Simulation summary

| crystal | symmetry | case | method | mean atomic volume [Å³ per atom] | experimental value |
|---|---|---|---|---|---|
| Ti2Pt2GeSi | P-4m2 | -0.75% biaxial strain in the (001) plane | PET-OMat-S (machine-learned potential) | 17.4 | - |
| tetragonal RbCuTiN₂ | #115 | ε_[100] = +3%, uniaxial | PET-MAD-S 1.6 (machine-learned potential) | 17.0 | - |
| monoclinic ordered Ta₀.₄Nb₀.₆N | #8 | -2% biaxial strain parallel to (001) | PET-MAD-S 1.6 (machine-learned potential) | 10.5 | - |
| TiTaGe2Si2 | F222 | - | r²SCAN | 15.1 | - |
| beta-silicon nitride | #176 | ε_[112̄0] = +4.5%, uniaxial | MACE-MPA-0+D3(BJ) (machine-learned potential) | 10.6 | unstrained Si3N4 (P63/m): volume = 10.42 Å³/atom (diffraction) |
| trigonal silicon ditelluride | #164 | - | vdW-DF-C09 | 27.7 | - |
| CrB-type CaSi | Cmcm | at 6 GPa | PET-OMat-S (machine-learned potential) | 21.6 | CaSi (Cmcm) at ambient pressure: volume = 24.22 Å³/atom (diffraction) |
| wurtzite Si₀.₅Ge₀.₅ | - | +2.4% biaxial strain parallel to (0001) | GFN1-xTB (tight binding) | 24.0 | - |
| cubic Cs3Sb | Fm-3m | +2.4% biaxial strain in the (110) plane | PBE | 52.8 | - |
| A15 V3Ge | Pm-3n | +1.5% uniaxial strain along [001] | PET-OMat-S (machine-learned potential) | 13.6 | unstrained V3Ge (Pm-3n): volume = 13.61 Å³/atom (diffraction) |
| orthorhombic ordered Sn₀.₂₅Ge₀.₂₅Si₀.₅Se₂ | #44 | - | PBE | 25.1 | - |
| tetragonal NaPb₃ | #123 | -0.75% biaxial strain parallel to (110) | LDA | 26.7 | unstrained NaPb3 (Pm-3m): volume = 28.93 Å³/atom (diffraction) |